La3MoO7 in Pmn21 by r2SCAN+U → dE_g/dP 3.2 meV/GPa, theoretical ∂E_g/∂(ln V) -0.32 eV, theoretical volume deformation potential of the minimum direct band gap -0.32 eV, volume dependence of the magnetic moment, ∂ln m/∂ln V 0.17, bulk modulus B 99.5 GPa
Ge3TeSe2 in No. 36 by r2SCAN+rVV10 → dE_g/dP -283 meV/GPa, theoretical ∂E_g/∂(ln V) 4.12 eV, theoretical volume deformation potential of the minimum direct band gap 3.13 eV, bulk modulus B 14.6 GPa
BaTa2F12 in No. 1 by r²SCAN → dE_g/dP -20.2 meV/GPa, theoretical ∂E_g/∂(ln V) 0.35 eV, theoretical volume deformation potential of the minimum direct band gap 0.35 eV, bulk modulus B 17.4 GPa
BiTiSbO6 in No. 149 by r²SCAN → dE_g/dP -19.7 meV/GPa, theoretical ∂E_g/∂(ln V) 2.82 eV, theoretical volume deformation potential of the minimum direct band gap 2.82 eV, bulk modulus B 143 GPa
Cd2SiAs4 in No. 62 by r²SCAN → dE_g/dP 23.7 meV/GPa, theoretical ∂E_g/∂(ln V) -1.21 eV, theoretical volume deformation potential of the minimum direct band gap -4.73 eV, bulk modulus B 51.3 GPa
Sr2Co(BO3)2 in No. 12 by r2SCAN+U → dE_g/dP -3.9 meV/GPa, theoretical ∂E_g/∂(ln V) 0.42 eV, theoretical volume deformation potential of the minimum direct band gap 0.45 eV, volume dependence of the magnetic moment, ∂ln m/∂ln V 0.00, bulk modulus B 106 GPa
CuWO3F2 in No. 11 by r²SCAN → dE_g/dP -41.6 meV/GPa, theoretical ∂E_g/∂(ln V) 3.09 eV, theoretical volume deformation potential of the minimum direct band gap 3.11 eV, volume dependence of the magnetic moment, ∂ln m/∂ln V 0.08, bulk modulus B 74.3 GPa
La2HfN2Se2 in I4/mmm by r²SCAN → dE_g/dP -17.8 meV/GPa, theoretical ∂E_g/∂(ln V) 1.68 eV, theoretical volume deformation potential of the minimum direct band gap 1.68 eV, bulk modulus B 94.5 GPa
C4H4CuIN2S in P-1 by r2SCAN+rVV10 → dE_g/dP -3.4 meV/GPa, theoretical ∂E_g/∂(ln V) 0.05 eV, theoretical volume deformation potential of the minimum direct band gap -0.03 eV, bulk modulus B 15.5 GPa
NiIrF6 in No. 148 by r2SCAN+U → dE_g/dP -9.3 meV/GPa, theoretical ∂E_g/∂(ln V) 0.39 eV, theoretical volume deformation potential of the minimum direct band gap 0.32 eV, volume dependence of the magnetic moment, ∂ln m/∂ln V 0.00, bulk modulus B 42.1 GPa
Ba2YCrO6 in Fm-3m by r2SCAN+U → dE_g/dP 0.7 meV/GPa, theoretical ∂E_g/∂(ln V) -0.11 eV, theoretical volume deformation potential of the minimum direct band gap -0.24 eV, volume dependence of the magnetic moment, ∂ln m/∂ln V 1.13, bulk modulus B 151 GPa
monoclinic PrAl3(BO3)4 by r²SCAN (remark: 4f levels left out) → dE_g/dP 6.2 meV/GPa, theoretical ∂E_g/∂(ln V) -1.16 eV, theoretical volume deformation potential of the minimum direct band gap -1.16 eV, bulk modulus B 187 GPa
Ag2MgCr2O8 in No. 38 by r²SCAN → dE_g/dP -57.9 meV/GPa, theoretical ∂E_g/∂(ln V) 3.67 eV, theoretical volume deformation potential of the minimum direct band gap 2.34 eV, bulk modulus B 63.5 GPa
TlBaVO4 in No. 62 by r²SCAN → dE_g/dP -31.8 meV/GPa, theoretical ∂E_g/∂(ln V) 1.69 eV, theoretical volume deformation potential of the minimum direct band gap 1.84 eV, bulk modulus B 53.2 GPa
BiCrAsO6 in No. 5 by r2SCAN+U → dE_g/dP -29.6 meV/GPa, theoretical ∂E_g/∂(ln V) 4.48 eV, theoretical volume deformation potential of the minimum direct band gap 4.44 eV, volume dependence of the magnetic moment, ∂ln m/∂ln V 0.25, bulk modulus B 151 GPa
K2Co(SeO4)2·6H2O in P21/c by r2SCAN+U → dE_g/dP -56.4 meV/GPa, theoretical ∂E_g/∂(ln V) 1.49 eV, theoretical volume deformation potential of the minimum direct band gap 1.63 eV, volume dependence of the magnetic moment, ∂ln m/∂ln V -0.01, bulk modulus B 26.5 GPa
SrLa2PtO5 in No. 127 by r²SCAN → dE_g/dP 17.8 meV/GPa, theoretical ∂E_g/∂(ln V) -2.12 eV, theoretical volume deformation potential of the minimum direct band gap -1.32 eV, bulk modulus B 119 GPa
orthorhombic ZnSb in No. 61 by r²SCAN → dE_g/dP 25.2 meV/GPa, theoretical ∂E_g/∂(ln V) -1.40 eV, theoretical volume deformation potential of the minimum direct band gap -2.71 eV, bulk modulus B 55.4 GPa [observed: bulk modulus = 54.8 GPa (roughly, at 300 K, from ultrasonic elastic constants)]
perovskite KVF3 by r2SCAN+U → dE_g/dP 9.5 meV/GPa, theoretical ∂E_g/∂(ln V) -0.71 eV, theoretical volume deformation potential of the minimum direct band gap -1.30 eV, volume dependence of the magnetic moment, ∂ln m/∂ln V 0.09, bulk modulus B 75.3 GPa
NaBe4SbO7 in P63mc by r²SCAN → dE_g/dP 53.1 meV/GPa, theoretical ∂E_g/∂(ln V) -10.6 eV, theoretical volume deformation potential of the minimum direct band gap -10.6 eV, bulk modulus B 199 GPa
KZnPO4 in Pna21 by r²SCAN → dE_g/dP 76.8 meV/GPa, theoretical ∂E_g/∂(ln V) -3.01 eV, theoretical volume deformation potential of the minimum direct band gap -3.12 eV, bulk modulus B 39.2 GPa
PdSe in No. 135 by r²SCAN → dE_g/dP -1.6 meV/GPa, theoretical ∂E_g/∂(ln V) 0.17 eV, theoretical volume deformation potential of the minimum direct band gap -0.75 eV, bulk modulus B 104 GPa
CrV2O6 in No. 2 by r2SCAN+U → dE_g/dP -2.6 meV/GPa, theoretical ∂E_g/∂(ln V) 0.21 eV, theoretical volume deformation potential of the minimum direct band gap -0.02 eV, volume dependence of the magnetic moment, ∂ln m/∂ln V 0.13, bulk modulus B 79.5 GPa
C10H8F3NO in P-1 by r2SCAN+rVV10 → dE_g/dP -118 meV/GPa, theoretical ∂E_g/∂(ln V) 1.33 eV, theoretical volume deformation potential of the minimum direct band gap 1.33 eV, bulk modulus B 11.2 GPa
C17H17NO4Zn in No. 5 by r2SCAN+rVV10 → dE_g/dP -153 meV/GPa, theoretical ∂E_g/∂(ln V) 1.78 eV, theoretical volume deformation potential of the minimum direct band gap 1.77 eV, bulk modulus B 11.7 GPa
KRuTeO6 in No. 149 by r²SCAN → dE_g/dP 3.8 meV/GPa, theoretical ∂E_g/∂(ln V) -0.16 eV, theoretical volume deformation potential of the minimum direct band gap -0.22 eV, volume dependence of the magnetic moment, ∂ln m/∂ln V 0.02, bulk modulus B 42.1 GPa
Fe9Al15O32 in No. 5 by r2SCAN+U → dE_g/dP -7.8 meV/GPa, theoretical ∂E_g/∂(ln V) 1.59 eV, volume dependence of the magnetic moment, ∂ln m/∂ln V 0.07, bulk modulus B 204 GPa
C6H16CdN2O11 in No. 15 by r2SCAN+rVV10 → dE_g/dP -8.7 meV/GPa, theoretical ∂E_g/∂(ln V) 0.16 eV, theoretical volume deformation potential of the minimum direct band gap 0.14 eV, bulk modulus B 18.9 GPa
lanarkite-type Pb2O(SeO4) by r²SCAN → dE_g/dP -60.9 meV/GPa, theoretical ∂E_g/∂(ln V) 2.55 eV, theoretical volume deformation potential of the minimum direct band gap -0.39 eV, bulk modulus B 41.8 GPa
Bi2MgHfO6 in No. 146 by r²SCAN → dE_g/dP -0.5 meV/GPa, theoretical ∂E_g/∂(ln V) 0.05 eV, theoretical volume deformation potential of the minimum direct band gap 1.83 eV, bulk modulus B 83.8 GPa
Ba2YGaO5 in No. 14 by r²SCAN → dE_g/dP 94.3 meV/GPa, theoretical ∂E_g/∂(ln V) -7.13 eV, bulk modulus B 75.6 GPa
WP4O12 in No. 12 by r2SCAN+U → dE_g/dP 38.0 meV/GPa, theoretical ∂E_g/∂(ln V) -0.65 eV, theoretical volume deformation potential of the minimum direct band gap -0.63 eV, volume dependence of the magnetic moment, ∂ln m/∂ln V -0.02, bulk modulus B 17.1 GPa